Computed values

We ran MEAM (force field) on Co₃Fe₂Ni₅ [P4/mmm] (remark: without LO-TO splitting) and found that its highest phonon wavenumber at q = 0 (without LO–TO splitting) is 297 cm⁻¹.
We ran GFN1-xTB (tight binding) on SiGe₃ [P4̄m2] (+1.2% biaxial strain in the (001) plane) and found that its average volume per atom is 24.0 Å³/atom.
We ran PBEsol on KH₂PO₃S [Cm] (+1% biaxial strain in the (010) plane) and found that its low-frequency dielectric constant is 7.0.
Measurements on unstrained IrTe2 (C2) find a volume of 23.77 Å³/atom (100 K, diffraction). We ran rev-vdW-DF2 on IrTe2 [P-3m1] (+1.5% biaxial strain in the (11-20) plane) and found that its average volume per atom is 26.2 Å³/atom.
When unstrained CuGaSe2 (chalcopyrite, I-42d) is measured, the band gap is 1.7 eV (298 K). When chalcopyrite copper gallium selenide (+1.6% biaxial strain in the (001) plane) is calculated with PBEsol0, the calculated smallest direct gap is 1.822 eV.
We ran vdW-DF2 on SiO2 [P6222] (+2.4% shear strain between [0001] and [11-20]) and found that its energy difference ΔE with respect to the unstrained lattice is 0.013 meV per atom and its τ is 0.196 GPa.
When MoCrS₄ [P6̄m2] (+2.4% biaxial strain in the (0001) plane, other dimensions held) is calculated with LDA, the energy difference ΔE with respect to the unstrained lattice is 16.42 meV per atom and the average in-plane normal stress (+ tensile, − compressive) is 6.484 GPa.
In experiments on MgZn3O4 (alloy, P63mc), the band gap is 3.83 eV (film, optical absorption). When MgZn₃O₄ [Cc] (-1% biaxial strain in the (001) plane) is calculated with PBEsol, the calculated smallest direct gap is 1.256 eV.
We ran HSE06 on a nanosheet of Sc₂Ge₂Se₅ (+2% biaxial strain in its plane) and found that its calculated band gap is 1.17 eV.
When Na₆TiVO₇ [Pc] is calculated with PBE+U, the E_f is -2.32 eV atom⁻¹.
When Ag₃Cu₃Al₂ [R3̄m] is calculated with MACE-MPA-0 (machine-learned potential), the B0 is 109 GPa.
We ran r²SCAN on TiIrCo₂ [P4/mmm] (+1% biaxial strain in the (110) plane) and found that its average volume per atom is 12.5 Å³/atom.
We ran PBEsol on MgAg2SiS4 [I-4] and found that its electron band mass is 0.22 m0.
When YF3 (Pnma) is measured, the volume is 11.95 Å³/atom (diffraction). We ran PBE on YF3 [Pm-3m] and found that its average volume per atom is 20.8 Å³/atom.
Experimentally, PtSb2 (Pa-3) has a volume of 22.28 Å³/atom (diffraction). When pyrite-type platinum diantimonide [Pa3̄] is calculated with PBEsol, the average volume per atom is 22.4 Å³/atom.
When PbSrSn₂O₆ [P4mm] is calculated with HSE06@PBE, the calculated band gap is 2.65 eV.
When Ta2Nb2ZrMoN6 [P-6] is calculated with r²SCAN, the electronic DOS in a window of about ±0.4 eV centered on the Fermi energy is 0.122 states/eV per atom.
We ran PBE on InGa₃AlSb₅ [R3m] (-2% biaxial strain in the (0001) plane) and found that its calculated band gap is 0.00 eV.
In the lab, unstrained Si3N4 (amorphous) shows a band gap of 5.0 eV (stoichiometric). We ran PBE+D3 on β-Si3N4 [P63/m] (-0.75% biaxial strain in the (0001) plane) and found that its calculated band gap is 4.04 eV.
We ran LDA on NiAs-type MoN [P63/mmc] and found that its electronic DOS in a window of about ±0.2 eV centered on the Fermi energy is 0.481 states/eV per atom and its mean Fermi velocity ⟨vF⟩ is 6.802 10⁵ m/s.
When K2PtCl6-type Rb₂MoCl₆ is calculated with r²SCAN, the electronic DOS in a window of about ±0.2 eV centered on the Fermi energy is 0.644 states/eV per atom, the spin polarization ratio near the Fermi energy is 100 % and the largest atomic spin magnetic moment is 1.746 μB.
We ran PET-MAD-S 1.6 (machine-learned potential) on Al₂PSb [R3m] (+0.8% biaxial strain in the (0001) plane) and found that its average volume per atom is 25.1 Å³/atom.
In the lab, YNbO4 (β-fergusonite, C2/c) shows a density of 5.57 g/cm³ (calculated from cell). When yttrium niobate [P2₁] is calculated with PBE, the lattice parameter a is 5.243 Å, the b-axis lattice constant is 5.221 Å, the c is 5.427 Å, the density is 5.552 g/cc, the average nearest-neighbor distance is 2.018 Å and the interaxial angle β in the conventional cell is 98.31 °.
We ran revPBE on CsSnI₂Br [P4/mmm] (+2.4% biaxial strain in the (001) plane) and found that its average in-plane normal stress (+ tensile, − compressive) is 0.770 GPa.
When Ca3CdCrO6 [R-3c] is calculated with PBE+U, the net spin moment is 0.00 μB per atom.
We ran GFN1-xTB (tight binding) on Ga₃AlN₄ [Pm] (Pm order with 42% unlike pairs) and found that its average volume per atom is 12.8 Å³/atom.
When ruthenium(VIII) oxide [C2/c] (-0.75% biaxial strain in the (100) plane) is calculated with r²SCAN, the electron band mass is 2.33 m0.
When Re₃MoO₁₂ [P4/mmm] is calculated with LDA, the electronic DOS in a window of about ±0.4 eV centered on the Fermi energy is 0.189 states/eV per atom.
When TiNb₃Ir₈ [P4̄m2] is calculated with PBE, the E_f is -0.27 eV atom⁻¹.
When SnSiO4 [P63] is calculated with MACE-MPA-0 (machine-learned potential), the wavenumber of the lowest-lying optical phonon at the Brillouin zone centre (negative if imaginary) is -66.07 cm⁻¹.
When Zn3SeTe2 [I-4m2] (+2.4% uniaxial strain along [001]) is calculated with PBE0@PBE, the calculated smallest direct gap is 2.601 eV.
We ran PET-OMAD-S (machine-learned potential) on Ta₂NbPO₁₀ [Pm] (remark: without LO-TO splitting) and found that its highest phonon wavenumber at q = 0 (without LO–TO splitting) is 1242 cm⁻¹.